{"compound": "YPtSi2", "space_group": "Cmcm", "method": "GGA-PBEsol", "theoretical bandgap [eV]": 0.00}
{"compound": "Ca2CdSe4Zn", "space_group": "Pmm2", "method": "HSE", "formation enthalpy [eV atom⁻¹]": -1.32}
{"compound": "AlTa4TiW2", "space_group": "P4/mmm", "system": "m/n superlattice, m = 1, n = 1", "method": "GGA-PBEsol", "formation enthalpy [eV atom⁻¹]": -0.06}
{"compound": "HfSe2TaTe2", "space_group": "Cm", "method": "r²SCAN", "theoretical bandgap [eV]": 0.00}
{"compound": "Pb2SSe", "space_group": "P4/mmm", "system": "m/n superlattice, m = 1, n = 1", "method": "r²SCAN+rVV10", "bulk elastic modulus [GPa]": 57}
{"compound": "GeNdPt2Si", "space_group": "I4mm", "system": "m/n superlattice, m = 1, n = 1", "method": "mBEEF", "remark": "doubtful: the cell isn't fully relaxed", "volume [Å^3/atom]": 18.0}
{"compound": "Co2HfMn2Zn", "space_group": "P-4m2", "system": "m/n superlattice, m = 2, n = 2", "method": "r²SCAN", "density of states within about 0.4 eV of the Fermi energy [states/eV per atom]": 0.751, "degree of spin polarisation around EF [%]": -33.25, "maximum local spin moment [μB]": 3.098}
{"compound": "LaO8Ta2Y", "space_group": "P2/c", "system": "m/n superlattice, m = 2, n = 2", "method": "SevenNet-0 (machine-learned potential)", "GH [GPa]": 52.72, "Young's modulus E in the Hill approximation [GPa]": 138.0, "polycrystalline Poisson's ratio ν (Hill average)": 0.308, "polycrystalline longitudinal sound velocity [km s⁻¹]": 5.075, "aggregate shear-wave velocity VS [km s⁻¹]": 2.671, "θD from the mean sound velocity [K]": 374.0}
{"compound": "Cr4In", "space_group": "I4/m", "method": "PET-OMat-S (machine-learned potential)", "remark": "not the ground state", "formation enthalpy [eV atom⁻¹]": 0.30}
{"compound": "GaNi3Te2", "system": "ultrathin sheet, bilayer, 180° twist, Te on top of Ga", "method": "HISS", "theoretical bandgap [eV]": 0.00}
{"compound": "AlLaSe2", "space_group": "Pm", "method": "r²SCAN", "bulk elastic modulus [GPa]": 61}
{"compound": "Hf4RuW", "space_group": "P4/mmm", "method": "MACE-MPA-0 (machine-learned potential)", "volume [Å^3/atom]": 19.4}
{"compound": "Co2LiSi", "space_group": "Fm-3m", "method": "SevenNet-0 (machine-learned potential)", "volume [Å^3/atom]": 10.3}
{"compound": "B2 VRu", "space_group": "Pm-3m", "method": "PET-OMat-S (machine-learned potential)", "formation enthalpy [eV atom⁻¹]": -0.22}
{"compound": "GePt2SiSr", "space_group": "P4/nmm", "method": "HSE", "remark": "doubtful: the cells may differ in a second way, such as a distortion that only some of them made, so their differences needn't come from the stated change", "density of states within about 0.4 eV of the Fermi energy [states/eV per atom]": 0.359}
{"compound": "Hf2RuTa2W", "space_group": "Pmm2", "system": "m/n superlattice, m = 2, n = 2", "method": "r²SCAN", "average bond length from Hf to its 14 closest atoms [angstrom]": 3.061}
{"compound": "As2CCsK", "space_group": "C2/m", "system": "m/n superlattice, m = 2, n = 2", "method": "GGA-PBEsol", "remark": "doubtful", "CBM effective mass [m_0]": 1.02}
{"compound": "MnPtS4", "space_group": "C2/m", "method": "PBEsol+DMFT", "largest persistent d-electron local moment in the paramagnet [μB]": 3.239, "highest instantaneous on-site magnetic moment of the d electrons [μB]": 3.462}
{"compound": "CrFeInY2", "space_group": "Pmma", "system": "m/n superlattice, m = 2, n = 2", "method": "HSE", "volume [Å^3/atom]": 21.0}
{"compound": "CoPb2", "space_group": "I4/mcm", "method": "GGA-PBEsol", "formation enthalpy [eV atom⁻¹]": 0.26}
{"compound": "As2GeIn2P2Zn", "space_group": "Fmm2", "system": "m/n superlattice, m = 1, n = 1", "method": "HSE", "mass per unit volume [g cm⁻³]": 4.995, "avg. NN distance rNN [angstrom]": 2.436, "unit-cell edge length a [angstrom]": 8.153, "cell parameter along the b axis [angstrom]": 8.201, "unit-cell parameter c [angstrom]": 11.52, "average bond length from As to its 4 closest atoms [angstrom]": 2.534}
{"compound": "3R-NbSe2", "space_group": "R3m", "observed": "volume 21.62 Å³/atom (diffraction)", "method": "rev-vdW-DF2", "volume [Å^3/atom]": 21.8}
{"compound": "NTa", "space_group": "P-62m", "observed": "volume 11.34 Å³/atom (diffraction)", "method": "GGA-PBEsol", "volume [Å^3/atom]": 11.2}
{"compound": "AsHfTi", "space_group": "I4/mmm", "system": "m/n superlattice, m = 1, n = 1", "method": "GGA-PBEsol", "formation enthalpy [eV atom⁻¹]": -0.67}